First-principles data

According to SevenNet-0 (machine-learned potential), SnAlPr (I41md) (ε_biax = +1.5% in the (001) plane) has an average volume per atom of 26.6 Å³/atom.
According to PET-OMAD-S (machine-learned potential), RhHgPb4 (I422) (+1.5% uniaxial strain along [100]) has an energy relative to the unstrained structure of 0.795 meV per atom and an axial stress under uniaxial loading (tensile positive) of 0.674 GPa.
At the LAK level, InCoF4 (P-43m) shows an average volume per atom of 17.3 Å³/atom.
According to PBE+D3(BJ), ordered AlSe0.75S0.25 (P3m1) has an electron effective mass m* of 0.77 m_e.
According to r2SCAN, InGa6As3Sb4 (R3m) (remark: doubtful: it includes the strain energy of another functional's geometry) has a formation enthalpy of -0.26 eV/atom.
According to PBEsol+D3(BJ), ordered Ga0.25Al0.75As (Pm) has a calculated VBM–CBM gap of 1.00 eV. In the lab, Ga0.25Al0.75As (alloy, F-43m) shows a band gap of 2.0 eV (300 K, indirect, Schottky barrier photoresponse).
At the rev-vdW-DF2 level, SnO (Cmc21) shows an average volume per atom of 18.0 Å³/atom. In the lab, it shows a volume of 19.88 Å³/atom (diffraction).
At the PBE level, Ti2SiGe (C2/m) (+1.2% biaxial strain in the (001) plane) (remark: without LO-TO splitting) shows an ω_max(Γ) of 362 cm^-1.
At the PBE level, ZrCu (Cm) shows a shortest Cu–X distance (X in the first shell) of 2.563 angstrom and a first-shell Cu bond distance (max.) of 3.268 angstrom.
At the WC level, SnFe3 (Fm-3m) shows a density of states N(E) averaged over approximately EF ± 0.2 eV of 0.854 states/eV per atom, an average band velocity magnitude at EF of 3.310 10⁵ m/s, a near-EF spin polarization of -33.32 % and a maximum atom-resolved spin moment of 2.587 μ_B. Measurements on SnFe3 (D0_19, P63/mmc) find an ordered moment of 2.27 μB (for Fe, 77 K).
According to PBEsol, NiPtPd (P3m1) has a Drude ħω_p (c-axis component) of 6.139 eV, a ρ × λ (directional average) of 5.158 10⁻¹⁶ Ω m², a bulk resistivity × MFP, basal plane of 4.749 10⁻¹⁶ Ω m² and a ρλ along the c-axis of 6.231 10⁻¹⁶ Ω m².
According to revTPSS, Nb2O5 (Pbam) (-0.5% strain applied along the [010] axis) has a harmonic mean of the directional hole effective masses of 4.170 m_e.